Computed values

ScNi2B2C in I4/mmm, no. 139 by r2SCAN → average volume per atom 10.0 A^3/atom
C2H15MgNO11S in P-1, no. 2 by r2SCAN+rVV10 → average volume per atom 8.2 A^3/atom [observed: volume 8.62 Å³/atom (293 K, diffraction)]
CaY2AlO in P4/mmm, no. 123 by r2SCAN → average volume per atom 21.2 A^3/atom
Pb4VSb3O13 in Cm, no. 8 by r2SCAN+U → average volume per atom 13.8 A^3/atom